We ran HSEsol on AlBN2 (space group Pm) ((100)-plane biaxial strain: -0.75%) and found that its theoretical direct band gap is 4.378 eV.

We ran GGA-PBEsol on Zr2S (space group P-3m1) and found that its near-Fermi-level density of states (DOS, window half-width ≈ 0.2 eV) is 0.461 states/eV per atom, its average Fermi velocity is 3.200 10⁵ m/s, its ħω_p (directional average) is 2.865 eV, its Drude plasma frequency for light polarized in the basal plane is 2.659 eV, its bare c-axis plasma frequency ω_p,c is 3.236 eV and its ρ × λ (directional average) is 25.50 10⁻¹⁶ Ω m².

We ran r2SCAN meta-GGA on ZnMoO4 (zinc molybdenum oxide) (space group I41/a) (external pressure of 8 GPa) and found that its volume strain ε_V is -8.174 %.

We ran r2SCAN meta-GGA on ScInAl2N4 (space group C2/m) and found that its electron effective mass m* is 0.61 mₑ.

When ScTaTi2P2 (space group I4mm) is calculated with r2SCAN-L, the ΔE_f is -1.0 eV per atom.

We ran HSE06 hybrid DFT on ceria (ceric oxide) (space group Fm-3m) (uniaxially strained by -1.5% along [001]) and found that its theoretical direct band gap is 3.655 eV. Experiment gives unstrained CeO2 (cubic fluorite, Fm-3m) a smallest direct gap of 3.27 eV (powder, UV-vis absorption).

When Cu3In2Ge (space group P6/mmm) is calculated with r2SCAN meta-GGA (remark: without LO-TO splitting), the maximum zone-center phonon frequency (no LO-TO splitting) is 232 cm^-1.

When LaCl2I (space group R-3m) is calculated with rVV10, the lowest optical phonon frequency at Γ (imaginary shown as negative) is 38.84 cm^-1.

We ran r2SCAN meta-GGA on ScInN2 (space group I41/amd) (external pressure of 7.5 GPa) and found that its volume strain ε_V is -3.456 %.

We ran BEEF-vdW on InGaBi2S2 (space group Cm) (remark: doubtful) and found that its hole effective mass m_h* harmonically averaged over directions is 0.217 mₑ.

When NbAl (space group P21/m) (cell parameters taken from VAl) is calculated with DFT-LDA, the theoretical bandgap energy is 0.0 eV.

When TaFePtPd (space group I-4m2) (+2% (001) biaxial strain, out-of-plane dimension fixed) is calculated with MS1, the near-Fermi-level density of states (DOS, window half-width ≈ 0.2 eV) is 0.496 states/eV per atom, the average Fermi velocity is 3.881 10⁵ m/s, the degree of spin polarisation around E_F is -33.26 %, the largest local spin magnetic moment μ_spin is 2.311 Bohr magnetons, the strain energy is 17.91 meV/atom and the avg. in-plane stress (+ = tension) is 9.515 GPa.

We ran rVV10 on SiSSe (space group Ima2) (at 8 GPa) and found that its atomic volume is 21 Å³ per atom.

When VPtAl2 (space group P4/mmm) is calculated with SCAN, the ΔE_f is -0.8 eV per atom.

When InBiS2 (space group P2/c) is calculated with MS-B86bl, the atomic volume is 26 Å³ per atom.

When Sc2As (space group P4/nmm) is calculated with mBEEF, the ΔE_f is -1.0 eV per atom.

We ran HSE06 hybrid DFT on TiTaCo2Si2 (space group Amm2) ((010)-plane biaxial strain: -3.6%) and found that its theoretical bandgap energy is 0.0 eV.

When alpha-plumbous oxide (space group P4/nmm) (uniaxially strained by +1.5% along [001]) is calculated with rev-vdW-DF2, the atomic volume is 21 Å³ per atom. Experiment gives unstrained PbO (P4/nmm) a volume of 19.67 Å³/atom (182 K, diffraction).

We ran r2SCAN meta-GGA on GaPOSe2S (space group P1) and found that its ΔE_f is -0.8 eV per atom.

We ran GGA-PBEsol on In3BN4 (space group P-43m) and found that its polycrystalline longitudinal sound velocity is 6.366 km s⁻¹, its polycrystalline transverse sound velocity is 3.405 km s⁻¹ and its Debye characteristic temperature from elastic data is 489.1 K.

We ran EAM (force field) on MoW2 (space group Cmme) and found that its atomic volume is 16 Å³ per atom.

When In2Sn (space group P63/mmc) is calculated with r2SCAN meta-GGA, the ΔE_f is 0.1 eV per atom.

When NaAlP2S6 (space group C2) is calculated with DFT-LDA, the ΔE_f is -0.7 eV per atom.

When ScIn2Al (space group P4/mmm) (cell parameters taken from YIn2Al) is calculated with GGA-PBEsol (remark: doubtful), the average Fermi velocity is 5.635 10⁵ m/s.